Calculated properties

scandium oxybromide (C2/m, monoclinic) | r2SCAN+D4 (remark: or more) | maximum directional electron effective mass 50 m0
Pt₂TmSi₂ (I4/mmm, tetragonal), (112)-oriented surface | r2SCAN | workfunction 4.50 eV
NiNaH₃ (Pm-3m, cubic) | r2SCAN | V/N 7.8 Å³ per atom
Rb2GeF6 (P-3m1) | r2SCAN | static relative permittivity 5.8
Ba2BiBr (R-3m) | r2SCAN+rVV10 | static relative permittivity 14.1
GaLa₃ (P6₃/mmc, hexagonal) | PBE | calculated E_gap 0.00 eV [measured: GaLa3 (Cu3Au type, Pm-3m): band gap = 0 eV (a metal, no gap)]
OsBi2 (Pnnm) | r2SCAN | net spin moment 0.00 μ_B/atom
BeK₄Sb₂ (R-3m, rhombohedral) | r2SCAN+rVV10 | density 2.44 g/cc | signed distance to the hull of all other phases (positive above) 0 meV per atom | cohesive energy 2.36 eV/atom
hafnium lead carbide MAX phase | PBEsol | phonon-limited (1/ρ)(dρ/dT) at room temperature 0.37 % per K
CdTl₂GeTe₄ (I-42m, tetragonal) | r2SCAN+rVV10 | formation energy -0.33 eV/atom
hafnium nitride chloride (R-3m, rhombohedral) | r2SCAN+D4 | calculated E_gap 2.51 eV [measured: band gap = 3.5 eV (β, indirect, approximate)]
YAgCs₂Cl₆ (Fm-3m, cubic) | HSE06 | calculated E_gap 5.42 eV
half-Heusler BiMgLi (F-43m, cubic), temperature: 300 | Boltzmann equation in PET-MAD (on a structure that the potential relaxed and DFT didn't) | MLIP-BTE mean free path Λ50 at 50% thermal conductivity accumulation at room temperature 120.8 nm
NaCl-type thorium monoantimonide | PBEsol, Reuss's bound at 300 K | PBEsol-calculated K_Reuss at room temperature 85 GPa [measured: bulk modulus = 84 GPa (high-pressure X-ray diffraction)]
potassium fluorogermanate (P-3m1, trigonal) | r2SCAN | static relative permittivity 6.3
tantalum dihydride (Fm-3m, cubic) | linear response in PBEsol | λ 0.72
K4BeBi2 (R-3m) | r2SCAN+rVV10 | average sound velocity vm 1.33 km s⁻¹ | longitudinal sound velocity along the fastest direction 3.33 km s⁻¹ | slowest speed of sound in any crystal direction 0.74 km s⁻¹ | polycrystalline specific acoustic impedance ρv_L 8.3 MRayl | Cahill minimum thermal conductivity κ_min at room temperature 0.23 W/(m·K)
cesium hexafluorohafnate (P-3m1, trigonal) | r2SCAN+rVV10 | net spin moment 0.00 μ_B/atom
FeTa₄Ge (P4/mcc, tetragonal) | r2SCAN | maximum local magnetic moment 1.46 Bohr magnetons | Js 0.00 T | abs((N_↑ − N_↓)/(N_↑ + N_↓)) at EF 0.0 % | magnetic energy difference ΔE = E_other − EFM (lowest-energy other order) -16 meV per magnetic atom
BiCa₂H₂ (I4/mmm, tetragonal) | r2SCAN | calculated E_gap 0.00 eV
omeiite (OsAs₂) | Boltzmann equation in PBEsol | directionally averaged lattice thermal conductivity κl at room temperature from the phonon BTE with PBEsol force constants 31.31 W/(m·K)
BeZn₃Se₄ (P-43m, cubic) | r2SCAN+rVV10 | formation energy -0.84 eV/atom
double perovskite ScBa₂SbO₆ | r2SCAN | formation energy -2.96 eV/atom
KNaO (P4/nmm) | Boltzmann equation in r2SCAN | average κL (r2SCAN, 300 K) 2.18 W/(m·K)
ordered Hg₀.₇₅Cd₀.₂₅Te (P-43m, cubic) | HSE06 | calculated direct band gap 0.33 eV
magnesium hexafluorostannate (Fm-3m, cubic) | PBEsol | V/N 15.5 Å³ per atom
half-Heusler AlLiGe | Boltzmann equation in r2SCAN | average κL (r2SCAN, 300 K) 18.07 W/(m·K)
LuRbSe₂ (R-3m, rhombohedral) | r2SCAN+rVV10 | formation energy -1.97 eV/atom
elpasolite CLYB | r2SCAN+rVV10 | net spin moment 0.00 μ_B/atom
molybdenum dihydride (Fm-3m, cubic) | anisotropic Eliashberg theory in r2SCAN | anisotropic Eliashberg Tc (r2SCAN) 12.6 K
cubic potassium fluorosilicate (Fm-3m, cubic) | r2SCAN+rVV10 | net spin moment 0.00 μ_B/atom
AlVFe₂ (Fm-3m, cubic) | PBEsol, at 300 K with vibrations | PBEsol volume at room temperature including vibrational effects 11.31 Å³ per atom